Simulation summary

Q: What does HSE06@PBE give for TaO<sub>2</sub>F [P4/mmm, No. 123] (-0.75% uniaxial strain parallel to [110])?
A: The calculated bandgap is 3.41 eV.
In experiments on unstrained TaO2F (perovskite-type with empty A site, Pm-3m), the band gap is 4.1 eV (powder, diffuse reflectance).

Task: estimate the DFT (PBE) result for Hf<sub>3</sub>Ti<sub>4</sub>N<sub>7</sub> [R-3m, No. 166] (at 8 gigapascals).
Answer: V/N 10.2 Å^3/atom

Task: estimate the DFT-LDA result for a sheet of MoS2 (on the lattice of MoSe2) (remark: without LO-TO splitting).
Answer: highest Γ-point phonon frequency 457 cm⁻¹

Task: estimate the DFT (PBE) result for BaAl<sub>2</sub>TiO<sub>6</sub> [P4/mmm, No. 123] (remark: doubtful: it includes the strain energy of another functional's geometry).
Answer: E<sub>form</sub> -2.47 eV atom⁻¹

Task: estimate the DFT (PBE) result for FeCo<sub>3</sub> [P4/mmm, No. 123].
Answer: V/N 11.1 Å^3/atom

Q: What does MACE-MPA-0 (machine-learned potential) give for Pd<sub>2</sub>GeSi [Pmc2<sub>1</sub>, No. 26] (-1% uniaxial strain parallel to [001])?
A: The V/N is 15.5 Å^3/atom.

Task: estimate the DFT (PBE) result for MnPtNi<sub>2</sub> [P2/m, No. 10].
Answer: average distance from the Mn site to its 12 nearest neighbors 2.635 angstrom

Task: estimate the r2SCAN meta-GGA result for SnGe [P3m1, No. 156].
Answer: V/N 23.7 Å^3/atom

Q: What does r2SCAN+D3(BJ) give for LiBiF<sub>4</sub> [R-3m, No. 166]?
A: The calculated bandgap is 4.75 eV.

Q: What does MACE-MPA-0 (machine-learned potential) give for a 2D sheet of Pt<sub>4</sub>SeS<sub>7</sub> (isotropic in-plane strain of +0.5%)?
A: The energy difference ΔE with respect to the unstrained lattice is 0.577 meV/atom and the mean in-plane 2D stress (positive = tensile) is 0.506 N/m.

Q: What does DFT (PBE) give for ScInGa2S6 [R3] (remark: doubtful: it includes the strain energy of another functional's geometry)?
A: The E<sub>form</sub> is -0.82 eV atom⁻¹.

Q: What does r2SCAN+D4 give for K3NaTe2O6 [P-3] (-2.4% biaxial strain in the (0001) plane)?
A: The V/N is 17.2 Å^3/atom.